ordered GaP0.5As0.5(110) (space group Pmc21, No. 26), 10.3 Å film by DFT (PBE) => computed smallest valence-to-conduction band gap at the same k-point 1.255 eV; vs observed: GaP0.5As0.5 (alloy, F-43m): smallest direct gap 2.04 eV (polycrystal, 1e+17 carriers per cm³, 300 K, electroreflectance)
PbZnSe2 (space group R3m, No. 160), 2D form, 4 layers by HSE03 => computed smallest valence-to-conduction band gap at the same k-point 1.101 eV
rutile tin(IV) oxide(100) (space group P42/mnm, No. 136), 12.1 Å film by revTPSS => computed smallest valence-to-conduction band gap at the same k-point 1.686 eV; vs observed: SnO2 (P42/mnm): band gap 3.5 eV (n-type electrode)
Ga2Al2GeO8(001) (space group C2/m, No. 12), 7.6 Å film by DFT (PBE) => computed smallest valence-to-conduction band gap at the same k-point 1.288 eV
chalcopyrite copper indium ditelluride(110), 4.3 Å film by DFT (PBEsol) => computed smallest valence-to-conduction band gap at the same k-point 1.123 eV; vs observed: bulk CuInTe2 (I-42d): band gap 1.06 eV
boron monophosphide (BP) (space group R-3m, No. 166) by HSE06 hybrid DFT => computed smallest valence-to-conduction band gap at the same k-point 3.294 eV; vs observed: BP (F-43m): smallest direct gap 4.25 eV (film, photo- and electroreflectance)
ordered Sc0.5In0.5N(110) (space group P4/mmm, No. 123), 4.5 Å film by DFT (PBEsol) (remark: doubtful: the gap is so narrow that the bands may be crossed or inverted) => computed smallest valence-to-conduction band gap at the same k-point 0.590 eV
indium monoiodide (InI) (space group Cmcm, No. 63), (010) surface, 12.4 Å film by HSE06@PBE => computed smallest valence-to-conduction band gap at the same k-point 2.253 eV
CaLaAlO4 (space group I4mm, No. 107) by r2SCAN meta-GGA => computed smallest valence-to-conduction band gap at the same k-point 3.897 eV
BiAlS3 (space group P3m1, No. 156) by r²SCAN+D4 => computed smallest valence-to-conduction band gap at the same k-point 2.074 eV
wurtzite copper monoiodide (space group P63mc, No. 186) by HSE06 hybrid DFT => computed smallest valence-to-conduction band gap at the same k-point 2.733 eV; vs observed: CuI (F-43m): band gap 2.95 eV
RbInS2(110) (space group I-42d, No. 122), 10.4 Å film by HSE06@PBE => computed smallest valence-to-conduction band gap at the same k-point 3.121 eV
2H-tungsten(IV) telluride (space group P63/mmc, No. 194) by DFT-LDA => computed smallest valence-to-conduction band gap at the same k-point 0.998 eV
Cd2HgCl6 (space group C2/m, No. 12), 2D form, 1 layer by HSE06@PBE => computed smallest valence-to-conduction band gap at the same k-point 4.210 eV
wurtzite zinc monoselenide(10-10) (space group P63mc, No. 186), 3.5 Å film by HSE06+D3(BJ) => computed smallest valence-to-conduction band gap at the same k-point 3.282 eV; vs observed: bulk ZnSe (wurtzite, P63mc): band gap 2.83 eV (300 K)
alpha-quartz germanium(IV) oxide by HSE06 hybrid DFT => computed smallest valence-to-conduction band gap at the same k-point 5.135 eV; vs observed: band gap 6.6 eV (hexagonal, quartz type)